Computed values

PbGe3C2 (P3m1), -2.25% biaxial strain in the (11-20) plane, other dimensions held by r2SCAN → mean distance to the nearest neighbour 2.032 Å, shortest distance from Ge to its first shell of neighbours 1.925 Å, longest distance from Ge to its first shell of neighbours 2.178 Å
Mn2Ni3AlS8 (R-3m) by PET-OMat-S (machine-learned potential) → shear modulus (Hill average) 36.74 GPa, Young's modulus (Hill average) 90.21 GPa, elastic constant C11 113.8 GPa, elastic constant C12 28.72 GPa, elastic constant C13 21.56 GPa, elastic constant C33 125.6 GPa
CrC (Cmcm), lattice fixed to that of CrB by r2SCAN-L → density of states within about 0.2 eV of the Fermi level 0.789 states/eV per atom, mean Fermi velocity 2.980 10⁵ m/s
YPd$_5$Te (P4/mmm) by LDA → density of states within about 0.2 eV of the Fermi level 0.418 states/eV per atom
4H-ZnS (P6$_3$mc), shear strain of +1.8% between the [0001] and [1$\bar{1}$00] directions by GLLB-SC → calculated band gap 3.55 eV; vs experiment: unstrained ZnS (4H, P63mc): band gap = 3.85 eV
ordered Hf$_{0.5}$Ti$_{0.5}$Si$_2$ (F222), +1.2% isotropic strain within the (001) plane by r2SCAN → density of states within about 0.2 eV of the Fermi level 0.329 states/eV per atom, mean in-plane stress, positive in tension 3.555 GPa
TaRu$_2$ (P6$_4$22) by TPSS → density of states within about 0.2 eV of the Fermi level 1.222 states/eV per atom
MnAu14Sn (P4/mmm) by HSE06 → magnetic moment 0.29 μB per atom
ZrRuFeGe (F-43m) by B1WC → volume 14.0 Å³ per atom
L12 AgCu$_3$ by PBEsol → volume 12.7 Å³ per atom
CuInSiTe4 (I-4) by MACE-MPA-0 (machine-learned potential) → lowest optical phonon at the zone centre (negative if imaginary) 52.06 cm⁻¹
AuNi$_4$In (Cmmm) by AM05 (remark: doubtful: it includes the strain energy of another functional's geometry) → formation energy -0.03 eV per atom
BaSrTi2O6 (Imm2) by PBEsol → calculated smallest direct gap 1.957 eV; vs experiment: BaSrTi2O6 (alloy, Pm-3m): smallest direct gap = 3.96 eV (film, optical transmittance)
SrCaCoMoO$_6$ (I$\bar{4}$) by HSE06 → magnetic moment 0.30 μB per atom
CrPd$_4$Au$_3$ (I4/mmm), ferromagnetic (001) planes stacked antiferromagnetically by PBEsol → lattice constant a 3.972 Å, lattice constant c 15.48 Å, density 14.53 g/cm³, mean distance to the nearest neighbour 2.745 Å
La$_2$Ru$_3$CoZn$_4$ (P$\bar{4}$m2) by r2SCAN → volume 18.4 Å³ per atom
Sn₂SeSO₁₀ (No. 5), at p = 1.5 GPa by PBEsol → volume 13.5 Å³ per atom
Hf$_4$B$_2$GeZn (P$\bar{6}$m2), lattice fixed to that of Hf$_4$C$_2$GeZn by HISS → calculated band gap 0.00 eV
rock salt MgS (Fm$\bar{3}$m) by AFQMC → volume 17.4 Å³ per atom; vs experiment: volume = 17.61 Å³/atom (diffraction)
IrCu$_5$ (R32), -2.25% isotropic strain within the (10$\bar{1}$0) plane by PET-MAD-S 1.6 (machine-learned potential) → energy relative to the unstrained cell 10.60 meV/atom, mean in-plane stress, positive in tension -5.679 GPa
PaAsTe (P4/nmm) by SevenNet-l3i5 (machine-learned potential) → volume 25.6 Å³ per atom
In$_2$AlGaSe$_6$ (R3m), ε_[11$\bar{2}$0] = +1.5%, uniaxial by PET-MAD-S 1.6+D3(BJ) (machine-learned potential) → energy relative to the unstrained cell 1.344 meV/atom, uniaxial stress, positive in tension 1.133 GPa
pyrochlore Ca$_2$Ta$_2$O$_7$, +2% equibiaxial strain in (001), other strain components zero by r2SCAN → calculated smallest direct gap 2.644 eV
RhCu$_5$ (P2/m) by optB86b-vdW (remark: doubtful: it includes the strain energy of another functional's geometry) → formation energy 0.03 eV per atom